First-principles data

At the PBEsol level, Ge₂W (No. 139) (+1% biaxial strain in the (100) plane) shows a volume of 15 Å³ per atom. According to WC, AgAlS₂ (No. 160) has a volume of 18 Å³ per atom. Experimentally, AgAlS2 (P3m1) has a volume of 18.14 Å³/atom (diffraction). According to MACE-MPA-0 (machine-learned potential), Ba3ZrPb2O9 (P4/mmm) has a volume of 16 Å³ per atom. At the r²SCAN level, Si (C2/m) (+1.6% biaxial strain in the (001) plane) shows a volume of 21 Å³ per atom. Measurements on unstrained Si (Fd-3m) find a volume of 20.02 Å³/atom (diffraction).